Calculated properties

Ga7P3As2Sb2 in P1, neutral Sb vacancy (site 2 of 2), 28-atom cell / DFT-HSE06 / calculated E_LUMO − E_HOMO 0.000 eV
orthorhombic dicalcium cuprate (Ca₂CuO₃) in Immm, orthorhombic / DFT (LDA) / density of states within about 0.4 eV of the Fermi energy 0.124 states/eV per atom
cubic RhAsTe(001) surface in P2₁3, cubic, d_slab = 6.2 Å / vdW-DF-cx / CBM depth below vacuum 4.46 eV
orthorhombic Ni₅Ag₃ in Cmmm, orthorhombic / DFT-PBEsol / G_Hill 63.08 GPa / VRH Young's modulus 168.9 GPa / νH 0.339 / polycrystalline longitudinal sound velocity 5.065 km s⁻¹ / polycrystalline transverse sound velocity 2.502 km s⁻¹ / elastic-constant Debye temperature TD 358.3 K
hexagonal ZrNiSi(11-20) surface in P6₃mc, hexagonal, d_slab = 8.0 Å / DFT-HSE06 (remark: doubtful: it includes the strain energy of another functional's geometry) / surface energy per unit area 2.45 J/m^2
TaAu4 in I4/mmm / HSE12s / density of states within about 0.4 eV of the Fermi energy 0.368 states/eV per atom
tetragonal CaNiSb₂(100) surface in P4/nmm, tetragonal, d_slab = 8.6 Å / DFT-PBEsol / calculated electronic band gap 0.00 eV
tetragonal CaBi(110) surface in P4/mmm, tetragonal, d_slab = 7.9 Å / r2SCAN+D3(BJ) / WF 3.24 eV
monoclinic Cd₇S₂Se₃Te₂ in Cm, monoclinic, arsenic replacing tellurium (AsTe) (site 2 of 2), 1 of 6 replaced / r2SCAN+D4 / substitutional energy 1.33 eV
cubic strontium titanate in Pm-3m, cubic, barium replacing strontium (BaSr), 1 of 8 replaced / HISS / calculated widest gap in the density of states around EF 4.092 eV / calculated E_LUMO − E_HOMO 4.092 eV; vs lab value: undoped SrTiO3 (Pm-3m): band gap 3.2 eV (powder, photoelectrochemical photocurrent spectrum)
trigonal Pd₆Sb₂P in P31m, trigonal, neutral antimony antisite on the palladium site (SbPd) (12-fold site), 27-atom supercell, referenced to the pure elements / DFT-r2SCAN / formation energy 1.61 eV
orthorhombic Mo₂Rh₄CoNi in Ima2, orthorhombic / DFT-HSE06 (remark: doubtful: it includes the strain energy of another functional's geometry) / ΔHf -0.20 eV/atom
tetragonal CaRhCoP₂(100) surface in I-4m2, tetragonal, d_slab = 7.8 Å / DFT-PBEsol / density of states within about 0.2 eV of the Fermi energy 0.477 states/eV per atom / largest local magnetic moment (spin contribution) 0.000 Bohr magnetons
AuSb2F12 in P-1, neutral Cu interstitial, 30-atom cell / r2SCAN+D3(BJ) / maximum host-atom displacement 0.726 Å
Zr4S5SeTe2 in Pm, sheet, 2 layers / r2SCAN+D3(BJ) / average nearest-neighbor distance 2.614 Å / height difference Δz between the highest and lowest atoms 9.973 Å / average interlayer spacing 6.415 Å
Hg3ZnS4 in Cm, (010) surface, 8.1 Å film / DFT-HSE06 / average nearest-neighbor distance 2.398 Å / distance between the top and bottom atomic planes of the slab 6.687 Å / separation of the closest pair of atoms 2.282 Å
Si8C2Sn3Ge3 in C2 / DFT (LDA) / density of states within about 0.4 eV of the Fermi energy 0.125 states/eV per atom
orthorhombic Ti₆CO₂(001) surface in Pnnm, orthorhombic, d_slab = 8.9 Å / DFT-r2SCAN / density of states within about 0.2 eV of the Fermi energy 0.793 states/eV per atom
CoAgAl3 in P3m1 / DFT-PBEsol / density of states within about 0.4 eV of the Fermi energy 0.311 states/eV per atom
tetragonal YNb₂Pd₉ in I4/mmm, tetragonal, cobalt replacing palladium (CoPd) (site 1 of 4), 1 of 18 replaced / DFT-r2SCAN / substitutional energy 1.83 eV
orthorhombic Y₄Au₃Al in Pmm2, orthorhombic, neutral yttrium vacancy (VY) (next to 4 Al and 3 Au), periodic cell with 32 atoms / DFT-HSE06 / density of states within about 0.4 eV of the Fermi energy 0.642 states/eV per atom
TiPtO4 in I41md, (110) surface, 13.8 Å film / r2SCAN+D3(BJ) / ionization energy 7.13 eV
IrGeP in Pmn21, (100) surface, 10.1 Å film / DFT-PBEsol / calculated electronic band gap 0.00 eV
Ba2CdB2O6 in C2/m, (100) surface, 12.7 Å film / DFT-HSE06 / calculated electronic band gap 4.09 eV